Simulation summary

## TiPtS2Se2 [P3m1], -3% uniaxial strain along [1-100]
r2SCAN+D3(BJ) results
remark: without LO-TO splitting
top optical phonon: 358 cm-1

## cubic Na₂CdZnF₆ [Fm3̄m]
r²SCAN results
remark: without LO-TO splitting
top optical phonon: 564 cm-1

## In6PAs3Sb2 [P3m1]
r²SCAN results
density: 5.443 g/cm³
mean distance to the nearest neighbour: 2.659 Å
lattice constant a: 4.389 Å
lattice constant c: 21.73 Å
mean distance from the In site to its 4 nearest neighbours: 2.700 Å

## MgGa2SiN4 [I-42m], -3% biaxial strain in the (001) plane
HSE results
calculated band gap: 4.50 eV

## tetragonal IrPt₂Pd [P4/mmm]
PET-OMat-S (machine-learned potential) results
elastic constant C44: 95.43 GPa
Poisson's ratio (Hill average): 0.354
longitudinal speed of sound in a polycrystal: 4.186 km/s
transverse speed of sound in a polycrystal: 1.992 km/s
elastic Debye temperature: 269.1 K

## orthorhombic TaPt₃ [Fmmm]
vdW-DF2 results
density of states within about 0.4 eV of the Fermi level: 0.511 states/eV per atom

## hexagonal VPtGa [P6̄2m]
r²SCAN results
mean distance to the nearest neighbour: 2.638 Å

## HgSc2Se2Te2 [C2]
r2SCAN+rVV10 results
energy of formation: -1.03 eV/atom

## AgCd2GaSe4 [I-42m]
r²SCAN results
calculated band gap: 0.89 eV
measured: AgCd2GaSe4 (phase not stated): band gap = 1.74 eV (77 K, approximate value)

## orthorhombic V₂Ni [Fmmm]
r²SCAN results
lowest optical phonon at the zone centre (negative if imaginary): 145.3 cm⁻¹

## Cd4SnSSe4 [R3m]
GGA-PBEsol results
volume: 22.5 Å³/atom

## hexagonal tin monoxide (SnO) [P6₃mc]
vdW-DF3-opt2 results
volume: 17.3 Å³/atom
measured: SnO (P4/nmm): volume = 17.46 Å³/atom (diffraction)